Calculated properties

Within DFT-PBE, orthorhombic CrTiOCl7 (space group Fmm2, no. 42) is found to have an E_f of -1.39 eV atom⁻¹. Within DFT-PBE, orthorhombic Mg-Cu-Al compound MgCuAl2 (space group Cmcm, no. 63) is found to have an E_f of -0.19 eV atom⁻¹. When it is measured, the formation enthalpy is -63.22 kJ/mol.